With HSE06, we obtain for InTaF6 in #1 a calculated minimum direct band gap of 4.90 eV, a bandgap calculated with spin–orbit coupling (SOC) of 4.76 eV and a calculated lowest direct bandgap including spin-orbit interaction of 4.76 eV.
With HSE06, we obtain for NaGaSbH in #156 a calculated minimum direct band gap of 1.79 eV, a bandgap calculated with spin–orbit coupling (SOC) of 1.20 eV and a calculated lowest direct bandgap including spin-orbit interaction of 1.57 eV.
Calculations on KHSe3 in #2 with r2SCAN+rVV10 yield a calculated minimum direct band gap of 1.35 eV.
Calculations on CsMgInCl6 in #149 with HSE06 yield a calculated minimum direct band gap of 5.37 eV and a bandgap calculated with spin–orbit coupling (SOC) of 5.33 eV.
Calculations on NaCO2Br in C2/m with HSE06 yield a calculated minimum direct band gap of 5.38 eV and a bandgap calculated with spin–orbit coupling (SOC) of 5.21 eV.
Calculations on Ag3AuF12 in #2 with HSE06 yield a calculated minimum direct band gap of 1.26 eV.
Calculations on BaMg2S3 in #71 with HSE06 yield a calculated minimum direct band gap of 3.34 eV and a bandgap calculated with spin–orbit coupling (SOC) of 2.94 eV.
With HSE06, we obtain for BaCaMgBr6 in #163 a calculated minimum direct band gap of 5.74 eV and a bandgap calculated with spin–orbit coupling (SOC) of 5.63 eV.
Calculations on AmI5 in #8 with HSE06 yield a calculated minimum direct band gap of 1.00 eV.
With r2SCAN+rVV10, we obtain for C10H12CuN8S2 in P21/c a calculated minimum direct band gap of 1.47 eV.
With HSE06, we obtain for KMo2SbO8 in #2 a calculated minimum direct band gap of 3.46 eV, a bandgap calculated with spin–orbit coupling (SOC) of 3.40 eV and a calculated lowest direct bandgap including spin-orbit interaction of 3.45 eV.
Calculations on RbK2Ag3P2 in #166 with HSE06 yield a calculated minimum direct band gap of 1.70 eV and a bandgap calculated with spin–orbit coupling (SOC) of 1.67 eV.
Calculations on C10H10BiBr5N2 in #2 with r2SCAN+rVV10 yield a calculated minimum direct band gap of 1.69 eV and a bandgap calculated with spin–orbit coupling (SOC) of 1.57 eV.
With HSE06, we obtain for C14H34CuN4O18S2 in #2 a calculated minimum direct band gap of 3.80 eV.
Calculations on cobalt dioxide in #60 with HSE06 yield a calculated minimum direct band gap of 0.49 eV.
Calculations on C13H13ClN2O in #2 with HSE06 yield a calculated minimum direct band gap of 2.54 eV and a bandgap calculated with spin–orbit coupling (SOC) of 2.45 eV.
With r2SCAN+rVV10, we obtain for RbBe2PuCl8 in #148 a calculated minimum direct band gap of 1.04 eV and a bandgap calculated with spin–orbit coupling (SOC) of 0.91 eV.
With HSE06, we obtain for C24H24N10O8Zn in P-1 a calculated minimum direct band gap of 3.30 eV and a bandgap calculated with spin–orbit coupling (SOC) of 3.19 eV.
Calculations on PbCuAs2O7 in #14 with HSE06 yield a calculated minimum direct band gap of 3.94 eV and a bandgap calculated with spin–orbit coupling (SOC) of 3.89 eV.
With HSE06, we obtain for Li4TlBiO6 in C2 a calculated minimum direct band gap of 2.96 eV, a bandgap calculated with spin–orbit coupling (SOC) of 2.78 eV and a calculated lowest direct bandgap including spin-orbit interaction of 2.96 eV.
Calculations on vanadium(III) oxyfluoride in #31 with HSE06 yield a calculated minimum direct band gap of 2.11 eV.
With HSE06, we obtain for NaAg2RhF8 in #2 a calculated minimum direct band gap of 0.70 eV.
Calculations on Ag2ZnMnO4 in #10 with GW (G0W0 from r2SCAN) yield a calculated minimum direct band gap of 1.98 eV, a bandgap calculated with spin–orbit coupling (SOC) of 1.59 eV, a QP renormalization factor Z_VBM of 0.72 and a quasiparticle weight at the conduction band minimum of 0.72.
With HSE06, we obtain for PbBiO2I in I4mm a calculated minimum direct band gap of 3.06 eV, a bandgap calculated with spin–orbit coupling (SOC) of 2.05 eV and a calculated lowest direct bandgap including spin-orbit interaction of 2.16 eV. Experimentally, PbBiO2I (I4/mmm) has an optical gap of 1.92 eV (powder, diffuse reflectance).
With r2SCAN+U, we obtain for Li4FeGeO6 in #5 a calculated minimum direct band gap of 0.70 eV.
With r2SCAN, we obtain for RaEuHfZrO6 in #216 a calculated minimum direct band gap of 0.77 eV and a bandgap calculated with spin–orbit coupling (SOC) of 0.43 eV.
Calculations on C5H11Cl2NO2PtS in #1 with HSE06 yield a calculated minimum direct band gap of 4.51 eV, a bandgap calculated with spin–orbit coupling (SOC) of 4.31 eV and a calculated lowest direct bandgap including spin-orbit interaction of 4.31 eV.
Calculations on K3Bi5Cu2S10 in #58 with r2SCAN+rVV10 yield a calculated minimum direct band gap of 0.83 eV and a bandgap calculated with spin–orbit coupling (SOC) of 0.40 eV.
With r2SCAN+U, we obtain for Cs2SrU2O7 in #139 a calculated minimum direct band gap of 2.46 eV and a bandgap calculated with spin–orbit coupling (SOC) of 2.03 eV.
Calculations on Al2Se3 in Cc with HSE06 yield a calculated minimum direct band gap of 2.91 eV and a bandgap calculated with spin–orbit coupling (SOC) of 2.88 eV. In the lab, it shows a band gap of 3.1 eV.
Calculations on K3Y2USe6 in #12 with HSE06 yield a calculated minimum direct band gap of 1.23 eV.
With HSE06, we obtain for Y2AtBr2 in C2/m a calculated minimum direct band gap of 1.22 eV, a bandgap calculated with spin–orbit coupling (SOC) of 1.01 eV and a calculated lowest direct bandgap including spin-orbit interaction of 1.22 eV.